Calculated properties

With SCAN+rVV10, we obtain for Ta5Nb5Ru2 in P2/m (1 + 1 superlattice) (remark: doubtful: it includes the strain energy of another functional's geometry) a formation energy per atom of -0.2 eV atom⁻¹. Calculations on tetragonal CrMoB in P4/nbm, tetragonal (2 + 2 superlattice) with TM yield a D(E) averaged from about 0.4 eV below to about 0.4 eV above EF of 0.754 states/eV per atom. Calculations on orthorhombic Fe3AlSiGe in Pmma, orthorhombic (2 + 2 superlattice) with PET-OMat-S (machine-learned potential) yield a formation energy per atom of -0.3 eV atom⁻¹. With PBEsol, we obtain for orthorhombic Fe4Co2MnNi in Pmmm, orthorhombic (1 + 1 superlattice) (remark: doubtful) a magnetic moment per atom of 1.2 μB/atom. Calculations on tetragonal TiGeO4 in I41/amd, tetragonal with PBEsol yield a V/N of 10 Å³ per atom. With LDA, we obtain for OsRuAl4 in Pmc21 (1 + 1 superlattice) a D(E) averaged from about 0.4 eV below to about 0.4 eV above EF of 0.393 states/eV per atom. With HSE06, we obtain for hexagonal Sr4Pt2AuZn in P-6m2, hexagonal a D(E) averaged from about 0.4 eV below to about 0.4 eV above EF of 0.481 states/eV per atom. Calculations on RhPb2 in Cmce with PBEsol yield a D(E) averaged from about 0.4 eV below to about 0.4 eV above EF of 0.492 states/eV per atom. Calculations on orthorhombic HgGeBiSb in I212121, orthorhombic (1 + 1 superlattice) with OFR2 yield a D(E) averaged from about 0.4 eV below to about 0.4 eV above EF of 0.174 states/eV per atom. Calculations on orthorhombic YNi2In in Pmma, orthorhombic with PBEsol yield a V/N of 17 Å³ per atom. With PBEsol, we obtain for B2 MnRh a ρ of 9.829 g/cc, a mean nearest-neighbor separation of 2.587 Å, a lattice parameter a of 2.988 Å and an average distance between Mn and its 12 nearest neighbours of 2.721 Å. In experiments on MnRh (Pm-3m), a = 3.051 Å (CsCl type (B2), X-ray diffraction). Calculations on full-Heusler TiCo2Sn with SOGGA yield a magnetic moment per atom of 0.5 μB/atom. In experiments on it, the saturation moment per atom is 0.4925 μB (L2_1 Heusler, 5 K, SQUID magnetometry). With r²SCAN, we obtain for orthorhombic MoWBC2 in Imm2, orthorhombic (1 + 1 superlattice) (remark: doubtful: the cells may differ in a second way, such as a distortion that only some of them made, so their differences needn't come from the stated change) an average distance between W and its 8 nearest neighbours of 2.302 Å and an average distance between Mo and its 8 nearest neighbours of 2.318 Å. With r²SCAN, we obtain for monoclinic IrSnSe in P21/c, monoclinic a directionally averaged hole effective mass (harmonic mean) of 0.345 mₑ. With PBEsol, we obtain for orthorhombic CoRuCuAl2 in Pmn21, orthorhombic (2 + 2 superlattice) a theoretical electronic band gap of 0.0 eV. Calculations on 1T-CrTe2 in P-3m1 with rVV10 yield a D(E) averaged from about 0.4 eV below to about 0.4 eV above EF of 0.581 states/eV per atom, a spin polarisation in the vicinity of the Fermi level of 45.81 %, a largest atomic spin magnetic moment of 2.739 Bohr magnetons, a MAE density (easy axis if positive) of -2.137 MJ/m³ and an orbital moment m_orb of the most strongly magnetic element of 0.005 Bohr magnetons. Calculations on orthorhombic CsTlNiSe2 in Imm2, orthorhombic with r²SCAN yield a formation energy per atom of -0.7 eV atom⁻¹. With sX-LDA, we obtain for a sheet of Te2As2S an ionisation energy of 5.3 eV. Calculations on tetragonal HfZrAg2Sn4 in P4mm, tetragonal with PBEsol yield a formation energy per atom of -0.3 eV atom⁻¹. Calculations on tetragonal Ag2AlFeS4 in I-4, tetragonal with LDA yield a magnetic moment per atom of 0.6 μB/atom. With BEEF-vdW, we obtain for tetragonal barium peroxide in I4/mmm, tetragonal a formation energy per atom of -2.0 eV atom⁻¹. As measured, BaO2 (I4/mmm) has a formation enthalpy of -151.89 kcal/mol (298 K). With RPA@r²SCAN, we obtain for cubic CuAl in Pm-3m, cubic a formation energy per atom of -0.1 eV atom⁻¹. In experiments on CuAl (η2, C2/m), the formation enthalpy is -39.9 kJ/mol. Calculations on tetragonal TiWMn in I4mm, tetragonal with r²SCAN yield a V/N of 14 Å³ per atom. Calculations on monoclinic Na2NbCl2Br4 in C2/m, monoclinic with r²SCAN yield a D(E) averaged from about 0.4 eV below to about 0.4 eV above EF of 0.783 states/eV per atom. With r²SCAN, we obtain for B82-Zr2Al a formation energy per atom of -0.4 eV atom⁻¹. With HSE06, we obtain for monoclinic Zn2Cd2SSeTe2 in C2, monoclinic (1 + 1 superlattice) a formation energy per atom of -0.7 eV atom⁻¹. Calculations on trigonal Zr3Ti3CN2 in P31m, trigonal (1 + 1 superlattice) with HISS (remark: doubtful) yield a magnetic moment per atom of 0.3 μB/atom. Calculations on tetragonal VRu2Zn in P4/mmm, tetragonal with PBEsol yield a formation energy per atom of -0.2 eV atom⁻¹. With r²SCAN, we obtain for tetragonal Sr3CaAg2Sb2 in P-4m2, tetragonal a V/N of 30 Å³ per atom. With PBEsol, we obtain for tetragonal CaLaTeSe in P4mm, tetragonal (2 + 2 superlattice) a formation energy per atom of -1.8 eV atom⁻¹. Calculations on orthorhombic Cs2PdBiSb in Amm2, orthorhombic (1 + 1 superlattice) with SevenNet-0+D3(BJ) (machine-learned potential) yield a frequency of the highest optical mode at Γ in the computed cell of 194.9 cm⁻¹. Calculations on tetragonal TiW2N in P4/nmm, tetragonal with HSEsol yield a D(E) averaged from about 0.4 eV below to about 0.4 eV above EF of 0.443 states/eV per atom.